HfZn2Si (P4/mmm)
functional: r2SCAN
room-temperature resistivity: 11.8 μΩ-cm

LaSbS2F2 (Pmn21)
functional: LDA
orientationally averaged effective hole mass (harmonic average): 1.334 mₑ

Ta4Cr3 (P6/mmm), under uniaxial strain of +1.2% in the [0001] direction
functional: PBEsol
volume per atom: 15.2 Å³/atom

CaSn2Se3 (P-3m1)
functional: PBEsol
volume per atom: 26.4 Å³/atom

Ca2CdSi (Fm-3m)
functional: r2SCAN
theoretical bandgap: 0.00 eV

Zn4As2IBr (I-4), +0.8% biaxial strain in the (100) plane
functional: PBEsol+D3(BJ)
theoretical direct gap Eg,dir: 1.108 eV

Ca2Ru (Fm-3m)
functional: SCAN
remark: doubtful: it includes the strain energy of another functional's geometry
heat of formation: 0.44 eV atom⁻¹

Sc2InN3 (P-3m1), under uniaxial strain of -0.5% in the [0001] direction
functional: r2SCAN
average transverse strain: 0.094 %

pyrite-type SiO2
functional: r2SCAN
volume per atom: 7.3 Å³/atom
experiment: SiO2 (P3121): volume = 12.58 Å³/atom (diffraction)

ZrSe2 (P21/m)
functional: HSE06
theoretical direct gap Eg,dir: 1.639 eV
experiment: ZrSe2 (P-3m1): smallest direct gap = 1.61 eV

Zr2Ga (I4/mmm)
functional: r2SCAN
bulk resistivity × MFP, basal plane: 11.55 10⁻¹⁶ Ω m²
ρλ product along [001]: 20.34 10⁻¹⁶ Ω m²

KTlTeSe4 (Cm), +2.4% biaxial strain parallel to (001)
functional: r2SCAN
unit-cell edge length a: 10.93 Å
b-axis length: 8.731 Å
c-axis length: 5.128 Å
crystallographic density Dx: 5.185 g cm⁻³
average nearest-neighbour interatomic distance: 2.734 Å
minimum first-shell coordination distance d_min of Tl: 3.310 Å

Mg2Zn3SSe4 (R3m), -1.6% biaxial strain parallel to (10-10)
functional: TASK
theoretical bandgap: 3.18 eV

Ag2InBS4 (I-4)
functional: PBEsol
average electron effective mass: 0.17 mₑ

Y2Ru2Zn (Immm), [010]–[100] shear strain: +3.6%
functional: r2SCAN
remark: without LO-TO splitting
highest Γ-point phonon frequency: 211 cm⁻¹

ZnAlBiS (R3m)
functional: PBEsol
volume per atom: 25.5 Å³/atom